First-principles data

the strontium palladium bismuth antimonide Sr4Pd8Bi3Sb (#42) (-1.5% biaxial strain in the (010) plane) was studied in PET-OMAD-S (machine-learned potential), where its E(ε) − E(0) equals 3.413 meV atom⁻¹ and its average in-plane normal stress (+ tensile, − compressive) equals -1.545 GPa.
Heusler SnCuNi2 was studied in r²SCAN+SOC, where its V/N equals 12.9 A^3/atom. Experimentally, it has a volume of 13.05 Å³/atom (diffraction).
Within mBEEF, AuMnZrS4 (Imma) (remark: doubtful: it includes the strain energy of another functional's geometry) is found to have a ΔEf of -0.96 eV per atom.
Within MACE-MPA-0 (machine-learned potential), HgNiC6N6 (#225) is found to have a C11 of 8.46 GPa, a C12 of 31.75 GPa and a C44 of -0.62 GPa.